Benchmark for C12H12Cu2O4S4 (P21/c)

Volume. Calculations give 11.47 Å³/atom with r²SCAN+rVV10. Experiment gives 11.95 Å³/atom (100 K, diffraction).